DFT results

Al4Ga2N3P3 [Cm, #8] by vdW-DF2 -> calculated widest gap near the Fermi level 0.387 eV, calculated gap between filled and empty levels 0.387 eV
tetragonal Na3S4Sb [P-421c, #114], neutral H in an interstitial position (H_i), 32-atom supercell by PBEsol (remark: doubtful) -> calculated widest gap near the Fermi level 0.821 eV
Ba3In2O5Se [P4/mmm, #123] by r2SCAN+D3(BJ)-ATM -> calculated widest gap near the Fermi level 1.004 eV, calculated gap between filled and empty levels 1.004 eV
LiMnO4P [Cmcm, #63] by r2SCAN (remark: not the ground state) -> calculated widest gap near the Fermi level 2.440 eV, calculated gap between filled and empty levels 2.440 eV
MgSe4TeZn4 [Cm, #8], neutral Li in an interstitial position (Li_i), 30-atom supercell by HSE06 -> calculated widest gap near the Fermi level 2.177 eV, calculated gap between filled and empty levels 0.000 eV
AsB2P [Cm, #8], neutral As on the P site (AsP), +1.2% equibiaxial strain in (10-10) ∥ cubic {211}, supercell size: 36 atoms by DSH -> calculated widest gap near the Fermi level 1.589 eV, calculated gap between filled and empty levels 1.589 eV
FrLiPo [P4/nmm, #129] by DSH -> calculated widest gap near the Fermi level 2.492 eV, calculated gap between filled and empty levels 2.492 eV
BrK3O [P4/mbm, #127], neutral vacancy on the K sublattice (VK) (10-fold site), 30-atom supercell by CAM-B3LYP -> calculated widest gap near the Fermi level 2.190 eV, net spin moment of the cell 1 μB, largest spin moment on one atom 0.511 μB
ordered Sn0.75Ge0.25O2 [Cm, #8] by HSE06 -> calculated widest gap near the Fermi level 3.754 eV, calculated gap between filled and empty levels 3.754 eV
ordered PtS0.5Se0.5 [P-4m2, #115] by HSE06 -> calculated widest gap near the Fermi level 1.433 eV, calculated gap between filled and empty levels 1.433 eV
In3Al5P8 [R3m], Si substituting for P (site 1 of 8), 1 in 24 by HSE06 -> calculated widest gap near the Fermi level 1.207 eV, calculated gap between filled and empty levels 0.000 eV
Al2Ga3In2N7 [Cm, #8], neutral vacancy on the N sublattice (VN) (next to 2 Al, 1 Ga and 1 In), 42-atom supercell by HSE06 -> calculated widest gap near the Fermi level 2.736 eV, calculated gap between filled and empty levels 0.000 eV
InGaAl2N4 [I-42m], Mg substituting for Al, 1 in 8 by HSE06 -> calculated widest gap near the Fermi level 2.579 eV, calculated gap between filled and empty levels 0.000 eV, net spin moment of the cell 1 μB, largest spin moment on one atom 0.176 μB
BaO7Si2Zn2 [Cmcm, #63] by PBEsol -> calculated widest gap near the Fermi level 3.422 eV, calculated gap between filled and empty levels 3.422 eV
La2NiGeO6 [C2/m], In substituting for Ge, 1 in 4 by r2SCANh (remark: not the ground state) -> calculated widest gap near the Fermi level 2.262 eV, calculated gap between filled and empty levels 0.000 eV, net spin moment of the cell 7 μB, largest spin moment on one atom 1.677 μB
Cr2MnS4 [P-1, #2], neutral native Mn interstitial (Mn_i), 28-atom supercell by HISS -> calculated widest gap near the Fermi level 0.607 eV, calculated gap between filled and empty levels 0.343 eV, net spin moment of the cell 3 μB, largest spin moment on one atom 4.376 μB
Sc2In3GaN6 [C2/m] by PBE0 -> calculated widest gap near the Fermi level 2.139 eV, calculated gap between filled and empty levels 2.139 eV
K2NiF4-type Ca2O4Si [I4/mmm, #139] by HSE06 -> calculated widest gap near the Fermi level 6.147 eV, calculated gap between filled and empty levels 6.147 eV
IrNiO6Sr3 [R-3c, #167] by HSEsol -> calculated widest gap near the Fermi level 1.366 eV, calculated gap between filled and empty levels 1.323 eV, largest spin moment on one atom 1.717 μB [experiment: ordered moment 1.5 μB (rhombohedral chain structure (K4CdCl6-type), for Ni, 2 K, neutron powder diffraction)]
Al2PBi [I-42d], Te substituting for P, 1 in 8 by r2SCAN -> calculated widest gap near the Fermi level 1.060 eV, calculated gap between filled and empty levels 0.000 eV
chalcopyrite MgP2Si, Ir-for-Mg substitution (IrMg), sublattice concentration 1/10 by r2SCANh (remark: doubtful: the run may have ended in a false, metastable or unconverged electronic or spin state) -> calculated widest gap near the Fermi level 0.642 eV, calculated gap between filled and empty levels 0.000 eV, net spin moment of the cell 1 μB, largest spin moment on one atom 0.407 μB [experiment: undoped MgP2Si (chalcopyrite, I-42d): band gap 2.03 eV]
O3S [P21/c, #14] by HSE06+D3(BJ) -> calculated widest gap near the Fermi level 7.438 eV, calculated gap between filled and empty levels 7.438 eV
RaB2PbO6 [R-3], neutral H interstitial, 40-atom cell by PBEsol -> calculated widest gap near the Fermi level 1.493 eV, calculated gap between filled and empty levels 1.493 eV
cinnabar CdTe [P3121, #152] by r2SCAN -> calculated widest gap near the Fermi level 0.596 eV, calculated gap between filled and empty levels 0.596 eV [experiment: CdTe (sphalerite, F-43m): band gap 1.5 eV (at Γ)]
Al3As5Ga3P [Pm, #6] by HSEsol -> calculated widest gap near the Fermi level 1.930 eV, calculated gap between filled and empty levels 1.930 eV
ScInGa2O6 [Cm] by PBE0 -> calculated widest gap near the Fermi level 4.545 eV, calculated gap between filled and empty levels 4.545 eV
AsBaCu [P213, #198], Ca-for-Ba substitution (CaBa), sublattice concentration 1/16 by HSE12+SOC -> calculated widest gap near the Fermi level 1.527 eV, calculated gap between filled and empty levels 1.527 eV
Al2GaInS6 [R3, #146], Hg-for-Al substitution (HgAl) (site 1 of 2), sublattice concentration 1/6 by r2SCAN -> calculated widest gap near the Fermi level 1.563 eV, calculated gap between filled and empty levels 0.000 eV
MgAg2GeTe4 [I-42m] by HISS (remark: doubtful) -> calculated widest gap near the Fermi level 1.076 eV
carbon nitride imide (HC2N3), neutral native N interstitial (N_i), 48-atom supercell by r2SCAN+D3(BJ)-ATM (remark: doubtful) -> calculated widest gap near the Fermi level 1.960 eV
Cd3SnSe4 [I-42m], Pb substituting for Sn, 1 in 4 by LDA -> calculated widest gap near the Fermi level 0.839 eV, calculated gap between filled and empty levels 0.839 eV
Ag2In2S3Se [C2, #5], Cl-for-S substitution (ClS) (site 1 of 2), sublattice concentration 1/12 by HSE06 -> calculated widest gap near the Fermi level 1.255 eV, calculated gap between filled and empty levels 0.000 eV